With PBEsol, we obtain for In substituting for Tl in TlSnBr3 (space group R3c) (1 in 6) a lattice parameter along the a axis of 7.939 Å, a length of lattice vector c of 19.86 Å, an average bond length at the dopant site (6 nearest neighbors) of 3.287 Å and a relative change in volume per atom of -0.088 %.

Calculations on Al₄GaPSb₄ (space group Imm2, #44) with PBEsol yield a vL (polycrystal) of 4.831 km s⁻¹, a polycrystalline transverse sound velocity of 2.724 km s⁻¹ and a ΘD (elastic) of 300.2 K.

With rev-vdW-DF2, we obtain for a freestanding sheet of S₄SnW (space group C2/m, #12) (1L) an E_form of -0.36 eV atom⁻¹.

Calculations on the (010) surface of LaY5Sb6 (space group C2/m) (19.6 Å film) with PBEsol yield a work function Φ of 4.04 eV.

With rVV10, we obtain for a neutral V_Ba center in Ba₂Bi₂Se₅ (space group P-3m1, #164) (36-atom supercell, referenced to the pure elements) an E_f of 5.80 eV.

With vdW-DF3-opt1, we obtain for CMoNbRu (11-20) (space group P-6m2, #187) (4.5 Å slab) (remark: doubtful: it includes the strain energy of another functional's geometry) a surface formation energy of 2.93 J/m2.

With HISS, we obtain for a film, in (010) orientation, of AlCa₂Si (slab thickness of about 11 Å, indexed in the ordered cell, Ca atoms nearest the surface replaced with Li) a calculated band gap of 0.00 eV.

With TPSS, we obtain for Au₄GeSb₃ (space group Pm-3m, #221) an average DOS within approximately ±0.4 eV of the Fermi level of 0.458 states/eV per atom.

Calculations on Cu₃Zn (space group P6₃/mmc, #194) with r²SCAN (remark: doubtful) yield an average DOS within approximately ±0.4 eV of the Fermi level of 0.245 states/eV per atom.

With vdW-DF-C09, we obtain for Ge₅Sn (space group Cmc2₁, #36) (remark: doubtful: it includes the strain energy of another functional's geometry) an E_form of 0.04 eV atom⁻¹.

Experimentally, bulk BaNb2O6 (C2221) has a band gap of 3.77 eV (powder, diffuse reflectance). With r²SCAN, we obtain for the (100) surface of BaNb2O6 (space group Pbam) (12.1 Å film) a calculated band gap of 2.70 eV.

With MVS, we obtain for TiRu3Al2 (space group P4/mmm) an average DOS within approximately ±0.4 eV of the Fermi level of 0.610 states/eV per atom.

Calculations on AuCuRh₂Sc₄ (space group R-3m, #166) with PBEsol yield a single-crystal elastic constant C33 of 196.5 GPa, a single-crystal elastic constant C44 of 40.27 GPa, a Poisson's ratio (Voigt–Reuss–Hill average) of 0.349, a vL (polycrystal) of 4.858 km s⁻¹, a polycrystalline transverse sound velocity of 2.340 km s⁻¹ and a ΘD (elastic) of 304.8 K.

With PBEsol, we obtain for a neutral V_Li center in Li₂Na₂O₄Zr (space group C2/m, #12) (27 atoms per supercell) a total spin magnetic moment of the cell of 1 μB and a largest on-site spin moment of 0.134 μB.

Calculations on tetragonal caesium perrhenate (001) (space group I4₁/amd, #141) (11.0 Å slab) with HSE06@PBE yield an ionisation energy of 8.55 eV.

When YCuSe2 (trigonal, P-3) is measured, the density is 5.57 g/cm³ (X-ray). With HSE06, we obtain for YCuSe2 (space group P3m1) a lattice parameter along the a axis of 4.090 Å, a length of lattice vector c of 6.450 Å, a ρ of 5.515 g/cm³, an average nearest-neighbor distance of 2.540 Å and an average distance from Cu to its 4 nearest neighbors of 2.475 Å.

With HISS, we obtain for a neutral V_Hg center in HgSTeZn (space group I2₁2₁2₁, #24) (32 atoms per supercell) a calculated largest gap near EF of 1.839 eV and a calculated occupied-unoccupied gap of 1.839 eV.

Calculations on AlAs₂Hf₅Zr (space group Amm2, #38) with PET-OMat-S (machine-learned potential) yield a VRH shear modulus G of 58.26 GPa, an E_VRH of 151.4 GPa, a maximum phonon frequency at Γ (simulation cell) of 434.4 cm-1, an alloy formation enthalpy from the P-62m parent compounds Zr₆AlAs₂ and Hf₆AlAs₂ of 14.51 meV atom⁻¹, a Poisson's ratio (Voigt–Reuss–Hill average) of 0.299 and a vL (polycrystal) of 4.338 km s⁻¹.

With PBEsol, we obtain for Ac₄BrCl₃O₄ (space group I4mm, #107) a compression modulus of 70 GPa.

Calculations on the (100) surface of Sc2Cu2In (space group P4/mbm) (7.1 Å film) with HSE06 yield a calculated band gap of 0.00 eV.

Calculations on In substituting for Hg in Ba2Hg (space group I4/mmm) (1 in 9) with r²SCAN yield an average DOS within approximately ±0.4 eV of the Fermi level of 0.889 states/eV per atom.

When undoped Bi2Se2Te (alloy, R-3m) is measured, the band gap is 0.25 eV (ARPES at 10-80 K). Calculations on Lu substituting for Bi in skippenite (Bi2Se2Te) (space group R-3m) (12.5% Lu) with rVV10 yield a calculated largest gap near EF of 0.827 eV and a calculated occupied-unoccupied gap of 0.827 eV.

Calculations on Bi₃Ca₂ (space group C2/m, #12) with HSE06 yield a calculated band gap of 0.00 eV.

With PBEsol, we obtain for Lu substituting for Gd in GdCd2 (space group P6/mmm) (16.7% Lu) a lattice parameter along the a axis of 4.902 Å, a length of lattice vector c of 3.372 Å, an average bond length at the dopant site (14 nearest neighbors) of 3.294 Å and a relative change in volume per atom of -0.727 %.